DFT results

Q: What does LAK give for Ni₂CoFe (No. 166)?
A: The computed energy gap is 0.00 eV.

Q: What does DFT-PBEsol give for BaSrHfSnO6 (P42/m) (remark: doubtful)?
A: The direction-averaged hole mass mh (harmonic mean) is 1.304 m0.

Task: estimate the DFT-PBEsol result for V₂O₃ (No. 166) ((0001) in-plane biaxial strain of +1.6%).
Answer: average volume per atom 18.1 Å³/atom
In the lab, unstrained V2O3 (R-3c) shows a volume of 9.88 Å³/atom (diffraction).

Q: What does revPBE+D3(BJ) give for ordered GaTe₀.₅Se₀.₅ (No. 160)?
A: The ΔHf is -0.39 eV/atom.

Task: estimate the SevenNet-0 (machine-learned potential) result for In₂GeSiO₇ (No. 8).
Answer: average volume per atom 12.9 Å³/atom

Q: What does DFT (r2SCAN) give for Ti₂ZrBa₃Se₉ (No. 99) ((100) in-plane biaxial strain of +1.2%)?
A: The density of electronic states g(E) within roughly 0.4 eV on either side of the Fermi level is 0.175 states/eV per atom.

Q: What does DFT-PBEsol give for Ge-I?
A: The volumetric mass density is 5.267 g cm⁻³, the average nearest-neighbor distance ⟨dNN⟩ is 2.459 angstrom, the lattice parameter a is 5.679 angstrom and the mean Ge-site bond distance (CN = 4) is 2.459 angstrom.
As measured, Ge (Fd-3m) has a density of 5.32 g/cm³ (fcc, 293 K) and a = 5.658 Å (diamond, table headed low temperature).

Task: estimate the DFT-PBE result for Ni₈FeMn₇ (No. 69) (-1% uniaxial strain parallel to [100]).
Answer: average volume per atom 12.3 Å³/atom